First-principles data

1. Cs2FBr (P4/mmm): DFT-LDA E_form -2.45 eV atom⁻¹
2. indium aluminum oxide InAl3O6 (#146): GGA-PBE (remark: without LO-TO splitting) highest Γ-point phonon frequency 685 cm⁻¹
3. Cd4SSeTe2 (#160): Stillinger-Weber (force field) (remark: without LO-TO splitting) highest Γ-point phonon frequency 343 cm⁻¹
4. Hf2Ni2Sn (P4/mbm), +1.5% uniaxial strain along [100]: GGA-PBE mean atomic volume 17.1 Å³ per atom
5. tantalum tungsten nitride TaW2N3 (#190): GGA-PBE unit cell dimension a 5.023 Å, c lattice constant 5.773 Å, calculated density 15.55 g/cm3, mean nearest-neighbour distance 2.210 Å, minimum first-shell distance around Ta 2.212 Å, longest Ta–neighbour distance in the first coordination sphere 2.212 Å
6. cubic SrTiO3 (Pm-3m), +2% biaxial strain in the (111) plane: PET-MAD-S 1.6 (machine-learned potential) mean atomic volume 12.3 Å³ per atom; vs measured: unstrained SrTiO3 (Pm-3m): volume = 11.91 Å³/atom (diffraction)
7. Hg3Pb2S4Se (#44): LAK theoretical lowest direct band-gap energy E_dir 0.851 eV
8. GeSi3TaTi (#5), in the unit cell of TiVGeSi3: GGA-PBE near-Fermi-level density of states (DOS, window half-width ≈ 0.2 eV) 0.250 states/eV per atom
9. Sr2RuSnO6 (Fm-3m): GGA-PBEsol magnetic moment 0.20 μ_B/atom
10. HPZn2 (#187): DFT-LDA near-Fermi-level density of states (DOS, window half-width ≈ 0.2 eV) 0.083 states/eV per atom
11. rhenium nickel germanide ReNiGe (#216): GGA-PBE near-Fermi-level density of states (DOS, window half-width ≈ 0.2 eV) 1.512 states/eV per atom, mean Fermi speed 1.618 10⁵ m/s, spin polarization around the Fermi energy -35.42 %, largest atomic spin magnetic moment 0.706 μB
12. zirconium hafnium oxide ZrHfO4 (#123): PBE+D3(BJ)-ATM mean atomic volume 10.9 Å³ per atom